DFT results

Task: estimate the the study of adsorption in HSE06 (starting from r2SCAN's structures) result for a dipotassium manganate(001) slab (space group #62).
Answer: H adsorption energy (HSE06) -1.72 eV

Task: estimate the RPBE result for the (101) surface plane of titanium niobium carbide TiNb4C4 (space group #12) (remark: on (101), next to Nb).
Answer: E_a(NH3(g) dissociative adsorption, RPBE) 0.05 eV, RPBE energy barrier for NH3 dissociation from the molecularly adsorbed state 0.68 eV, RPBE transition-state energy for NH3 dissociation 0.052 eV and E_ads(dissociated NH3, adjacent fragments, RPBE) -2.57 eV

Q: What does r²SCAN give for Sc2Ge2O7 (space group P21/c)?
A: The theoretical density is 4.22 g/cm3, the energy above the lowest-energy combination of other phases is 79 meV/atom and the cohesive energy per atom is 5.94 eV atom⁻¹.

Q: What does r2SCAN+rVV10 give for the (012) surface of CuInSeS (space group I212121)?
A: The surface energy σ is 0.6 J/m2.

Q: What does r2SCAN+rVV10 give for the manganese tantalum selenide Mn2TaSe6 (space group #12)?
A: The exfoliation energy normalised by in-plane area is 22.2 meV Å⁻².

Task: estimate the r2SCAN+U result for La3Cu28SiO48 (space group #1).
Answer: bulk elastic modulus 183 GPa

Task: estimate the HSE result for the sodium vanadium oxide NaV3O7 (space group #62).
Answer: calculated band gap 2.2 eV

Task: estimate the r²SCAN result for the (105) surface plane of barium palladium antimonide BaPd2Sb2 (space group #139).
Answer: work function φ 3.2 eV

Task: estimate the r²SCAN result for the (201) surface plane of titanium zinc germanide Ti2Zn5Ge (space group #55).
Answer: work function φ 4.4 eV

Q: What does HSE give for spinel ZnSc2Se4?
A: The calculated band gap is 1.0 eV.
In experiments on ZnSc2Se4 (Fd-3m), the band gap is 1.33 eV (powder, band-to-band photoluminescence peak).

Q: What does HSE give for C5A3 (C5A3)?
A: The calculated band gap is 6.0 eV.

Task: estimate the r2SCAN+rVV10 result for the nickel telluride Ni2Te (space group #63).
Answer: calculated band gap 0.0 eV

Task: estimate the r²SCAN result for the (0001) surface plane of magnesium tin germanide Mg6Sn2Ge (space group #164) (remark: on (0001), O next to Mg, H to Mg and Sn).
Answer: r²SCAN barrier height ΔE‡ for dissociating adsorbed H2O 0.98 eV, r²SCAN barrier height E_b for dissociative chemisorption of gaseous H2O 0.16 eV, E_ads(dissociated H2O, adjacent fragments, r2SCAN) 0.07 eV and r2SCAN saddle-point energy for H2O dissociation 0.164 eV

Task: estimate the a fit to the RPA's screening (on r2SCAN's bands) result for the calcium titanium oxide Ca3Ti2O7 (space group #36).
Answer: screening parameter μ 1.42 Å⁻¹

Q: What does r²SCAN give for an intermetallic V6CoRh(110) slab (space group #200)?
A: The surface energy σ is 3.1 J/m2.

Q: What does r²SCAN give for the hafnium tantalum carbide Hf2Ta2C3 (space group #166)?
A: The modulus of rigidity (G) is 183 GPa and the tensile modulus is 443 GPa.

Task: estimate the r²SCAN result for an intermetallic LiMgAg3(10-3) slab (space group #11).
Answer: work function φ 3.9 eV

Task: estimate the r2SCAN+U result for Li16Mn7HfTe8O48 (space group R3).
Answer: mean atomic volume 10 A^3/atom

Q: What does r2SCAN+rVV10 give for Li8As2Se (space group #71)?
A: The theoretical density is 2.81 g/cm3, the energy above the lowest-energy combination of other phases is 35 meV/atom and the cohesive energy per atom is 2.93 eV atom⁻¹.

Task: estimate the r²SCAN result for the (201) surface plane of lithium manganese oxide LiMn3O6 (space group #8) (remark: may be polar).
Answer: surface energy σ 0.9 J/m2

Q: What does r²SCAN give for a Mg6Cu16Si7-type Ta6Ni16Ge7(100) slab (no spin)?
A: The work function φ is 5.0 eV.

Task: estimate the GGA-PBEsol result for intermetallic Sr2Cd6Sn3 (space group #189).
Answer: magnetic moment 0.0 μB per atom

Q: What does r2SCAN+U give for ZnNi3B4O10 (space group #1)?
A: The calculated band gap is 4.1 eV.

Q: What does the study of adsorption in HSE06+D4 (starting from r2SCAN+rVV10's structures) give for a dirubidium trisulfide(110) slab (space group #36)?
A: The E_ads(H) from HSE06+D4 is 0.26 eV.

Q: What does r²SCAN give for a B interstitial defect (B_i) in Ti3SiN2 (space group #194)?
A: The E_bind (single B interstitial) is -0.76 eV, the ΔV_rel(B_i) is 3.3 Å3 and the change in total cell magnetisation on addition of one boron atom is 0.00 μ_B.

Task: estimate the r²SCAN result for NaAuPb2 (space group Cmcm).
Answer: magnetic moment 0.0 μB per atom

Task: estimate the r²SCAN result for intermetallic UNiOs2 (space group #225).
Answer: formation energy from the elements 0.3 eV atom⁻¹

Task: estimate the r2SCAN+rVV10 result for the niobium germanide Nb3Ge2 (space group #127).
Answer: formation energy from the elements -0.5 eV atom⁻¹

Task: estimate the r²SCAN result for the (30-31) surface plane of lithium nickel silicide LiNi6Si4 (space group #187) (no spin).
Answer: surface energy σ 1.6 J/m2

Task: estimate the r²SCAN result for TlTiWO5F (space group #46).
Answer: magnetic moment 0.0 μB per atom

Q: What does r2SCAN+rVV10 give for intermetallic Cs3TlBi2 (space group #72)?
A: The formation energy from the elements is -0.4 eV atom⁻¹.

Task: estimate the r²SCAN result for the (01-15) surface of InGeO2 (space group R-3m).
Answer: work function φ 4.9 eV